C8H8Br2N2OSTe (P-1): theory against experiment

### Volume
| source | value | notes |
|---|---|---|
| r²SCAN+rVV10 | 12.58 Å³/atom | calculated |
| experiment | 13.19 Å³/atom | 173 K, diffraction |